Crystal  Symmetry  Case  Theory  Remark  Result  observed
Ti2Nb4CN5  P1  neutral Ti vacancy (next to 6 N), 36-atom cell  r²SCAN+D3(BJ)  -  near-Fermi-level density of states (DOS, window half-width ≈ 0.4 eV) 0.380 states/eV per atom  -
Y-Ni-Zn compound YNi₄Zn₈  No. 12  Zn_Ni⁰ defect, periodic cell with 26 atoms  r²SCAN  -  near-Fermi-level density of states (DOS, window half-width ≈ 0.4 eV) 0.460 states/eV per atom  -
Ti-Ir-Al compound Ti₆Ir₇Al₁₆  No. 225  Ni_Al defect (13-fold site), 1 of 16 replaced  AM05  -  near-Fermi-level density of states (DOS, window half-width ≈ 0.4 eV) 0.619 states/eV per atom  -
Ca8Pd3Au3Zn2  Fmm2  -  HSE  -  near-Fermi-level density of states (DOS, window half-width ≈ 0.4 eV) 0.401 states/eV per atom  -
In₄Al₂N₃P₃  No. 8  Va_In⁰ defect (next to 3 N and 1 P), periodic cell with 36 atoms  DFT-LDA  -  near-Fermi-level density of states (DOS, window half-width ≈ 0.4 eV) 0.258 states/eV per atom  -
Sc-Ni-Sn compound ScNiSn  No. 189  Va_Ni⁰ defect (next to 3 Sc and 6 Sn), periodic cell with 27 atoms  HSEsol  -  near-Fermi-level density of states (DOS, window half-width ≈ 0.4 eV) 0.322 states/eV per atom  -
In2Te  P-3m1  I substituting for Te, 1 in 9  r²SCAN  doubtful  near-Fermi-level density of states (DOS, window half-width ≈ 0.4 eV) 0.259 states/eV per atom  -
magnesium rhodium bismuth oxide (MgRh₂BiO₆)  No. 146  N_O defect (3-fold site), 1 of 24 replaced  HSE  doubtful: the cells may differ in a second way, such as a distortion that only some of them made, so their differences needn't come from the stated change  near-Fermi-level density of states (DOS, window half-width ≈ 0.4 eV) 0.123 states/eV per atom  -
Ba-Ga compound Ba₃Ga₅  No. 194  -  HISS  -  near-Fermi-level density of states (DOS, window half-width ≈ 0.4 eV) 0.328 states/eV per atom  -
Ti-In compound Ti₅In₆  No. 71  Va_Ti⁰ defect (site 2 of 3), periodic cell with 33 atoms  HISS  -  near-Fermi-level density of states (DOS, window half-width ≈ 0.4 eV) 0.437 states/eV per atom  -
Heusler FeCo2Ge  Fm-3m  Cr substituting for Fe, 1 in 8  GGA-PBEsol  -  near-Fermi-level density of states (DOS, window half-width ≈ 0.4 eV) 1.034 states/eV per atom; spin polarization ratio near the Fermi energy -59.81 %; M_tot per cell 43.09 μB; maximum atom-resolved spin moment 2.834 μB  -
niobium vanadium silicide (Nb₂VSi₂)  No. 127  Cᵢ⁰ defect, periodic cell with 30 atoms  GGA-PBEsol  -  near-Fermi-level density of states (DOS, window half-width ≈ 0.4 eV) 0.693 states/eV per atom  -
NbW₃Se₇Te  No. 156  Bi_W defect (site 1 of 3), 1 of 9 replaced  rMS-RPBEl  -  near-Fermi-level density of states (DOS, window half-width ≈ 0.4 eV) 0.330 states/eV per atom  -
La₈SiBi₅  No. 82  Va_La⁰ defect (8-fold site), periodic cell with 28 atoms  BEEF-vdW  -  near-Fermi-level density of states (DOS, window half-width ≈ 0.4 eV) 0.924 states/eV per atom  -
Heusler-type trimanganese silicide  -  -  EV93  doubtful: the result may owe much to the strain of another method's geometry  near-Fermi-level density of states (DOS, window half-width ≈ 0.4 eV) 0.760 states/eV per atom; spin polarization ratio near the Fermi energy 83.71 %; maximum atom-resolved spin moment 2.586 μB  ordered moment 1.72 μB (single crystal, for Mn, single-crystal neutron diffraction)
Mo-Rh-Co compound Mo₂RhCo  No. 123  W_Mo defect, 1 of 16 replaced  HISS  -  near-Fermi-level density of states (DOS, window half-width ≈ 0.4 eV) 0.390 states/eV per atom  -
Zr-Pb compound Zr₅Pb₃  No. 193  Pb_Zr⁰ defect (5-fold site), periodic cell with 32 atoms  r²SCAN+SOC  -  near-Fermi-level density of states (DOS, window half-width ≈ 0.4 eV) 0.679 states/eV per atom  -
BaNi2Sn2O7  I4/mmm  F substituting for O (6-fold site), 1 in 14  GGA-PBEsol  not the ground state; doubtful: the moment doesn't fit the electron count, so bands are partly filled on this k-mesh  near-Fermi-level density of states (DOS, window half-width ≈ 0.4 eV) 0.207 states/eV per atom; spin polarization ratio near the Fermi energy -66.16 %; M_tot per cell 7.35 μB; maximum atom-resolved spin moment 1.481 μB  -
Ba-Sr-Ga-Al compound BaSrGa₂Al₂  No. 99  Hᵢ⁰ defect, periodic cell with 24 atoms  GGA-PBEsol  -  near-Fermi-level density of states (DOS, window half-width ≈ 0.4 eV) 0.338 states/eV per atom  -
rock-salt TiN  Fm-3m  Pd substituting for Ti, 1 in 27  r²SCAN  -  near-Fermi-level density of states (DOS, window half-width ≈ 0.4 eV) 0.375 states/eV per atom  -
Mg5ZnGa6  Immm  -  DFT-LDA  -  near-Fermi-level density of states (DOS, window half-width ≈ 0.4 eV) 0.339 states/eV per atom  -
platinum palladium nickel silicide (PtPdNi₂Si₂)  No. 99  Ni_Pt⁰ defect, periodic cell with 24 atoms  r²SCAN  -  near-Fermi-level density of states (DOS, window half-width ≈ 0.4 eV) 0.198 states/eV per atom  -
Ni₅GeSi  No. 123  Ga_Ge defect, 1 of 4 replaced  DFT-LDA  -  near-Fermi-level density of states (DOS, window half-width ≈ 0.4 eV) 0.633 states/eV per atom  -
zirconium tantalum nitride (Zr₃TaN₄)  No. 166  Zr_Ta⁰ defect, periodic cell with 32 atoms  GGA-PBEsol  -  near-Fermi-level density of states (DOS, window half-width ≈ 0.4 eV) 0.332 states/eV per atom  -
Ta3CN2  P-6m2  Si substituting for C, 25% Si  r²SCAN  -  near-Fermi-level density of states (DOS, window half-width ≈ 0.4 eV) 0.308 states/eV per atom  -
Ca2Au4AgGa3  P-4m2  Al substituting for Ga (8-fold site), 16.7% Al  TPSS  -  near-Fermi-level density of states (DOS, window half-width ≈ 0.4 eV) 0.425 states/eV per atom  -
Zr2Ru3NiSi2Ge  Amm2  -  DFT-LDA  -  near-Fermi-level density of states (DOS, window half-width ≈ 0.4 eV) 0.624 states/eV per atom  -
Ba₅NbN₄F₂  No. 38  P_N defect (4-fold site), 1 of 16 replaced  r²SCAN  doubtful: the average over energy may be far from the value at the Fermi level itself, and can even change the other way  near-Fermi-level density of states (DOS, window half-width ≈ 0.4 eV) 0.173 states/eV per atom  -
Mg-Ag-Zn compound MgAg₃Zn₃  No. 176  -  HSE  -  near-Fermi-level density of states (DOS, window half-width ≈ 0.4 eV) 0.220 states/eV per atom  -
Ba-Sn-Al-In compound Ba₆Sn₃AlIn₂  No. 8  -  r²SCAN  -  near-Fermi-level density of states (DOS, window half-width ≈ 0.4 eV) 0.594 states/eV per atom; E_mix (ref. Ba₂SnAl and Ba₂SnIn, both R3m) 0.363 meV per atom  -
WMo3N2  P-4m2  -  SCAN+rVV10  -  near-Fermi-level density of states (DOS, window half-width ≈ 0.4 eV) 0.604 states/eV per atom  -
Y-Zr-Mo compound YZrMo₄  No. 216  Va_Y⁰ defect, periodic cell with 24 atoms  r²SCAN  -  near-Fermi-level density of states (DOS, window half-width ≈ 0.4 eV) 1.017 states/eV per atom  -